r2SCAN run on zinc zirconate [#148], in the unit cell of ZnTiO₃ (remark: without LO-TO splitting) finished: highest Γ-point phonon frequency = 766 cm-1
LDA run on InZn₃La [#107] finished: ΔHf = -0.4 eV/atom
AM05 run on sodium indate [#194] finished: orientationally averaged electronic relative permittivity εr,∞ = 3.825, orientationally averaged refractive index in the long-wavelength limit = 1.956, linear birefringence (e-ray index minus o-ray index) = -0.238
r2SCAN run on aluminium monoxycarbide [#166] finished: cell volume per atom = 10 Å3/atom
LDA run on SnGeSi [#2] finished: calculated energy band gap = 0.0 eV
r2SCAN run on Pd₂SrBaSi₂Ge₄ [#38] finished: cell volume per atom = 20 Å3/atom
PBEsol+DMFT run on ε-titanium(II) oxide, +4.5% biaxial strain parallel to (0001), zero out-of-plane strain finished: largest long-lived d-shell local moment in the paramagnetic state = 0.041 Bohr magnetons, largest instantaneous d-shell magnetic moment = 1.469 Bohr magnetons, quasiparticle mass renormalization = 1.267
DD-RSH-CAM run on Li₂Rb₂GeO₄ [#12] finished: calculated energy band gap = 6.3 eV
r2SCAN run on CsGeTeS₂ [#1] finished: static k value = 8
r2SCAN run on Mg2InN [P63/mmc] finished: cell volume per atom = 17 Å3/atom
rev-vdW-DF2 run on Sc₂S₂Se [#71] finished: cell volume per atom = 22 Å3/atom
r2SCAN run on Cu₂MgGeSe₄ [#121], +3% uniaxial deformation along [001], cell otherwise fixed finished: mean distance to the closest neighbouring atom = 2.450 Å, smallest first-neighbour distance of copper = 2.434 Å, distance from copper to the furthest atom in its first coordination sphere = 2.434 Å
TM run on TiScP₂ [#166] finished: density of states N(E) averaged over approximately EF ± 0.2 eV = 0.499 states/eV per atom, average Fermi velocity = 4.462 10⁵ m/s
PBEsol run on CdSbO2I [P21/m] finished: shear sound speed (polycrystalline) = 1.581 km/s, θD from elastic constants = 194.3 K
DD-r²SCANH run on B₃N₂P [#119] finished: calculated lowest direct bandgap = 2.797 eV
r2SCAN run on AlGa₂InSb₄ [#25] finished: ΔHf = -0.2 eV/atom
rSCAN run on Zr₃HfO [#221] finished: ΔHf = -1.2 eV/atom
PBEsol run on LiLuZn [P-62m] finished: density of states N(E) averaged over approximately EF ± 0.4 eV = 0.805 states/eV per atom
r2SCAN run on TiNbAu [P4/nmm] finished: ΔHf = -0.3 eV/atom
r2SCAN run on TiP-type zirconium monoarsenide finished: phonon contribution to the basal-plane electrical resistivity at 300 K = 32.00 micro-ohm cm, phonon-limited resistivity along the c axis at 300 K = 53.05 micro-ohm cm, total EPC strength λ = 0.249, electronic MFP λe (T = 300 K) = 7.684 nm; vs measured: resistivity = 393 μΩ cm (powder, 300 K, four-lead)
PBE0 run on Al₆GaBN₈ [#216], under an applied pressure of 4.5 GPa finished: calculated lowest direct bandgap = 5.221 eV
PBEsol run on AlCo₃Mn₂ [#65], biaxial ε∥ = +1.5%, (100) plane (remark: without LO-TO splitting) finished: highest Γ-point phonon frequency = 384 cm-1
PBEsol run on GaInZn₂Ag₄ [#65], uniaxial [001] strain of +0.75% (remark: without LO-TO splitting) finished: highest Γ-point phonon frequency = 177 cm-1
PBEsol run on CdRbAs [#129] finished: softest optical mode frequency at q = 0 (negative if unstable) = 54.52 cm-1
PBEsol run on HgCs₂SiSe₄ [#121] finished: elastic stiffness constant C13 = 7.35 GPa, elastic stiffness constant C33 = 77.40 GPa, elastic stiffness constant C44 = 4.82 GPa, Poisson's ratio (Hill) = 0.325, longitudinal sound speed in the polycrystalline material = 2.469 km/s, shear sound speed (polycrystalline) = 1.257 km/s
HISS+SOC run on IrTaGe [#187] finished: cell volume per atom = 15 Å3/atom
PET-OMat-S (machine-learned potential) run on zinc-blende GaN [F-43m] finished: cell volume per atom = 12 Å3/atom; vs measured: GaN (P63mc): volume = 11.52 Å³/atom (diffraction)
vdW-DF-cx run on Pt3IrSi2 [Cm] finished: ΔHf = -0.6 eV/atom
SevenNet-l3i5 (machine-learned potential) run on Pb₅S₃Se₂ [#166], uniaxial [0001] strain of -4.5% (remark: without LO-TO splitting) finished: highest Γ-point phonon frequency = 221 cm-1
r2SCAN run on Ge2SnS2Se [Cm] (remark: doubtful: it relaxed to a cell whose proportions differ from the given one's by over 8%) finished: cell volume per atom = 24 Å3/atom
r2SCAN run on PtNb₃Ta [#8] finished: ΔHf = -0.3 eV/atom
HSE06 run on AuPdSrSi₂ [#119] finished: softest optical mode frequency at q = 0 (negative if unstable) = 65.52 cm-1